DFT results

Q: What does GGA-PBEsol give for a (010) slab of Pb6S5Se in C2/m (12.6 Å thick film)?
A: The theoretical band-gap energy is 0.9 eV.

Q: What does GLLB-SC give for the (110) surface of chalcopyrite CuGaS2 in I-42d (5.7 Å film)?
A: The theoretical band-gap energy is 2.3 eV.
In the lab, bulk CuGaS2 (chalcopyrite, I-42d) shows a band gap of 2.43 eV.

Task: estimate the HSE03 result for magnesium zinc cadmium oxide (Mg4ZnCd2O7) in Cm.
Answer: theoretical band-gap energy 2.5 eV

Q: What does PW91 give for a (110) slab of intermetallic MoCrAl in I4mm (4.4 Å thick film) (remark: doubtful)?
A: The theoretical band-gap energy is 0.0 eV.